DFT results

vdW-DF-cx run on CoPdMn2 [R-3m] (remark: doubtful: it includes the strain energy of another functional's geometry) finished: ΔH_f = 0.19 eV/atom
rev-vdW-DF2 run on SnTeSe [P-3m1], 4/4 superlattice finished: calculated band-gap energy = 0.00 eV
BLYP run on Ni4In3Sn3 [P2/c], 2/2 superlattice (remark: doubtful: it includes the strain energy of another functional's geometry) finished: ΔH_f = 0.07 eV/atom
SevenNet-l3i5 (machine-learned potential) run on W2CoNi [I4/mmm] finished: atomic volume = 13.2 A^3/atom
r²SCAN run on Pd3Pt3Cu4 [P2/m], 1 + 1 superlattice finished: mass density = 13.93 g/cm³, mean distance to the closest neighbouring atom = 2.583 Å, lattice constant a = 4.704 Å, lattice parameter b = 2.709 Å, cell length c = 10.97 Å, conventional-cell β = 98.71 deg
PET-OMat-S (machine-learned potential) run on TiCoGe [Pnma] finished: incompressibility = 156 GPa
SG4 run on Pd2AgAl [P4/mmm] finished: density of electronic states g(E) within roughly 0.4 eV on either side of the Fermi level = 0.298 states/eV per atom
GGA-PBEsol run on TiTaBi [P4/nmm] finished: ΔH_f = 0.04 eV/atom
EAM (force field) run on Co4Pd [Immm] finished: atomic volume = 12.0 A^3/atom
GGA-PBEsol run on InBi (indium bismuthide) [P2/m], 3/3 superlattice finished: mass density = 9.232 g/cm³, mean distance to the closest neighbouring atom = 3.076 Å, lattice constant a = 7.104 Å, lattice parameter b = 5.499 Å, cell length c = 9.190 Å, conventional-cell β = 103.3 deg
GGA-PBEsol run on LiPd2 [Fd-3m] finished: atomic volume = 16.1 A^3/atom
HSE run on CoIrAl2 [P4/mmm], 4/4 superlattice finished: density of electronic states g(E) within roughly 0.4 eV on either side of the Fermi level = 0.224 states/eV per atom, spin polarization ratio near the Fermi energy = 6.93 %, largest local magnetic moment (spin contribution) = 1.046 Bohr magnetons
PET-OMat-S (machine-learned potential) run on W8CoNi [P4/m], 1/1 superlattice finished: incompressibility = 257 GPa
GGA-PBEsol run on Sr2H2O2ClBr [P3m1] finished: m_e* = 0.37 m_e
HSE run on antiperovskite Ca3SnO [Pm-3m] finished: lattice constant a = 4.832 Å, mass density = 3.751 g/cm³, mean distance to the closest neighbouring atom = 2.616 Å, mean bond length at the Sn site for 12-fold coordination = 3.417 Å; vs experiment: a = 4.827 Å (single crystal, 295 K, single-crystal X-ray diffraction)
r2SCAN+rVV10 run on ordered Sr0.5Ca0.5Co2Ga2 [P2/c], 2/2 superlattice finished: atomic volume = 17.3 A^3/atom